Calculated properties

BaCaRu2O6 (Imm2) by LDA → ρ 6.812 g/cm3, nearest-neighbor distance averaged over all atoms 2.049 Å, unit-cell edge length a 5.506 Å, unit-cell edge length b 7.655 Å, lattice constant c 5.500 Å, mean distance between the calcium site and the 12 closest atoms 2.742 Å
β-ReCl4, +2% uniaxial strain along [001], other dimensions held by PBE+D3(BJ) → nearest-neighbor distance averaged over all atoms 2.339 Å, minimum first-shell coordination distance d_min of Cl 2.276 Å, maximum first-shell Cl–neighbour separation r_max 2.464 Å
ordered Ge0.5Si2.5N4 (Pm, No. 6), +1.12% shear strain between [001] and [010] by PET-OMAD-S+D3(BJ) (machine-learned potential) → energy relative to the unstrained structure 0.353 meV atom⁻¹, stress in shear 0.927 GPa
La2MoN2O2 (P-6m2) by PBEsol → unit-cell edge length a 3.484 Å, lattice constant c 9.871 Å, ρ 6.943 g/cm3, nearest-neighbor distance averaged over all atoms 2.210 Å, minimum first-shell coordination distance d_min of La 2.363 Å, maximum first-shell La–neighbour separation r_max 2.586 Å
PdNi (R-3m, No. 166), +2% biaxial strain in the (0001) plane by MACE-MPA-0 (machine-learned potential) → energy relative to the unstrained structure 9.935 meV atom⁻¹, direction-averaged in-plane stress σip (positive for tension) 5.601 GPa
GeO2 (C222_1, No. 20) by SevenNet-0 (machine-learned potential) → mean atomic volume 16.9 Å^3/atom [experiment: GeO2 (P42/mnm): volume = 9.21 Å³/atom (diffraction)]
Mg2LaPO2 (I4/mmm, No. 139) by SevenNet-l3i5 (machine-learned potential) → E_f -2.07 eV atom⁻¹
pyrochlore Gd2Sn2O7, -3% biaxial strain in the (001) plane by rigid-ion Morse (force field) → energy relative to the unstrained structure 25.31 meV atom⁻¹, direction-averaged in-plane stress σip (positive for tension) -10.57 GPa
TaSnS2Se2, sheet by LDA (remark: doubtful) → vacuum work function 5.52 eV
Ni2PAsS2 (P21), -1% biaxial strain in the (001) plane by PBE → mean atomic volume 14.7 Å^3/atom
MoZr2N3 (P-3m1) by AM05 → D(E) averaged from about 0.2 eV below to about 0.2 eV above EF 0.516 states/eV per atom
TiSiO4 (F-43m) by rigid-ion Morse (force field) → longitudinal wave speed cL in a polycrystal 8.936 km s⁻¹, polycrystalline transverse sound velocity 4.211 km s⁻¹, Debye temperature from elastic constants 519.8 K